First-principles data

Q: What does WC give for the (10-10) surface of hcp Cd (film thickness 10.2 Å) (remark: doubtful)?
A: The density of states within about 0.2 eV of the Fermi level is 0.331 states/eV per atom.

Q: What does HSE06@PBE give for the (110) surface of zinc-blende CdS (film thickness 12.6 Å)?
A: The calculated band gap is 2.29 eV.
Measurements on bulk CdS (cubic, F-43m) find a band gap of 2.48 eV.

Q: What does AM05 give for the (100) surface of Co₂CSe (Pmn2₁) (film thickness 8.3 Å)?
A: The work function is 5.11 eV.

Q: What does DFT-LDA give for a Ga-on-Al substitution (next to 6 Al and 6 V) in Al₂V₃TiC₂ (P3m1) (on 1 of 8 sublattice sites)?
A: The density of states within about 0.4 eV of the Fermi level is 0.507 states/eV per atom.

Q: What does optB88-vdW give for SnGe₃ (P3m1)?
A: The volume is 27.2 Å³ per atom.

Q: What does AM05 give for Zn₅MgO₆ (P3m1) (remark: doubtful: it includes the strain energy of another functional's geometry)?
A: The energy of formation is -1.66 eV per atom.

Q: What does GGA-PBE give for the (100) surface of Ni2GeSi (Pmn21) (6.8 Å film)?
A: The work function is 4.61 eV.

Task: estimate the HSE06@PBE result for neutral Ge on the Sn site in SnGeO₄ (Cmmm) (24-atom supercell).
Answer: calculated widest gap near the Fermi level 2.453 eV and calculated gap between filled and empty levels 2.453 eV

Q: What does DFT-LDA give for CuAu-ordered InGaSb2 (P-4m2)?
A: The energy of mixing from InSb and GaSb in the F-43m structure is 14.01 meV/atom.

Q: What does GGA-PBEsol give for the (010) surface of NiPtGeSi (Pmc2₁) (film thickness 17.7 Å)?
A: The mean distance to the nearest neighbour is 2.340 Å, the distance between the film's outermost nuclei is 16.15 Å and the shortest distance between two atoms is 2.297 Å.

Q: What does HSEsol give for the (11-20) surface of In₂ScYN₄ (R-3m) (film thickness 8.3 Å)?
A: The electron affinity is 3.47 eV.

Q: What does GGA-PBE give for Sn4Se5S3 (P1) (remark: doubtful: it includes the strain energy of another functional's geometry)?
A: The energy of mixing from SnS2 and SnSe2 in the I-42d structure is 1.091 meV/atom.

Q: What does HSEsol give for rutile TiO2 (P42/mnm)?
A: The calculated band gap is 3.27 eV.
Experiment gives it a band gap of 3.0 eV (rutile).

Q: What does MACE-MPA-0 (machine-learned potential) give for Zn₃PbBa₂O₆ (C2)?
A: The highest zone-centre vibration of the computed cell is 568.2 cm⁻¹ and the energy of mixing from BaZnO2 and PbZnO2 in the P3121 structure is -1.590 meV/atom.

Task: estimate the r²SCAN result for BeNaAs (P6₃/mmc).
Answer: lattice constant a 3.821 Å, lattice constant c 8.900 Å, density 3.155 g/cm³, mean distance to the nearest neighbour 2.515 Å and shortest distance between two atoms 2.206 Å
Experimentally, it has a = 3.82, c = 8.948 Å (single crystal, powder and single-crystal diffraction) and a density of 3.16 g/cm³ (Ni2In type, directly measured density).

Task: estimate the HSE result for the (11-20) surface of TiSiC₂ (P3m1) (film thickness 8.1 Å).
Answer: calculated smallest direct gap 1.899 eV

Task: estimate the GGA-PBE result for α-quartz SiO₂.
Answer: calculated smallest direct gap 5.975 eV
Measurements on SiO2 (P42/mnm) find an optical gap of 8.75 eV (single crystal, 290 K, optical absorption threshold).

Task: estimate the PET-OMat-S (machine-learned potential) result for neutral interstitial B in Fe (I4/mmm) (32-atom supercell, elemental reference states) (remark: doubtful).
Answer: defect formation energy 0.83 eV

Q: What does DFT-LDA give for a Si-on-In substitution (site 2 of 2) in GaInB₂P₂Sb₂ (P3m1) (with 25% silicon)?
A: The lattice constant a is 3.774 Å, the lattice constant c is 25.21 Å, the mean distance from the doped site to its 3 nearest neighbours is 2.282 Å and the change in volume per atom is -1.745 %.

Task: estimate the GGA-PBE result for MoWS₃Se (P3m1).
Answer: calculated widest gap near the Fermi level 0.878 eV and calculated gap between filled and empty levels 0.878 eV

Task: estimate the PBE+D3 result for the (11-20) surface of CsICl₂ (R-3m) (film thickness 15.0 Å).
Answer: electron affinity 3.53 eV

Q: What does DFT-LDA give for a Ga-on-Sn substitution in inverse spinel SnMg₂O₄ (Imma) (on 1 of 4 sublattice sites) (remark: doubtful: it includes the strain energy of another functional's geometry)?
A: The substitution energy is 1.51 eV.

Task: estimate the r²SCAN result for a neutral vacancy on the O sublattice (site 3 of 3) in V₂ZnO₆ (C2) (36-atom supercell).
Answer: net spin moment of the cell 2 μB and largest spin moment on one atom 0.658 μB

Q: What does GGA-PBEsol give for a neutral W vacancy in WMo2C3 (P-6m2) (24-atom cell)?
A: The density of states within about 0.4 eV of the Fermi level is 0.299 states/eV per atom.